* NaCuSe₂ (space group I-4m2): HSE06 volume 21.7 Å³/atom
* magnesium hexafluorosilicate (space group R-3): r2SCAN0 volume 11.1 Å³/atom
* AlSbO₃ (space group R3m): r2SCAN+rVV10 volume 11.3 Å³/atom
* cesium sulfide (space group Pnma): r2SCAN+rVV10 volume 39.0 Å³/atom; vs measured: volume 39.93 Å³/atom (diffraction)
* LiBeOF (space group P-3m1): r2SCAN volume 7.4 Å³/atom
* Cs₂CoMn₂Te₄ (space group P4₂22): r2SCAN+rVV10 volume 33.5 Å³/atom
* Ba₂TaO₃N (space group Cmme): r2SCAN volume 16.3 Å³/atom
* Cs₂PtAs₂ (space group Cmcm): r2SCAN volume 36.4 Å³/atom
* SrCdSnO₄ (space group P2₁/c): r2SCAN volume 13.4 Å³/atom
* KLiZrF₆ (space group P4/nmm): r2SCAN volume 15.0 Å³/atom
* barium cerate (space group Imma): r2SCAN volume 17.2 Å³/atom; vs measured: BaCeO3 (Pnma): volume 17.01 Å³/atom (diffraction)
* LaAg₂Sn (space group Fm-3m): PBE volume 23.9 Å³/atom
* Na₂FePo₂ (space group Ibam): r2SCAN+rVV10 volume 29.5 Å³/atom
* Sr₂SiS₄ (space group Ama2): r2SCAN volume 25.4 Å³/atom
* NiHf2N2 (space group I4/mmm): PBE volume 11.9 Å³/atom
* NiRhBi (space group Pnma): r2SCAN volume 16.5 Å³/atom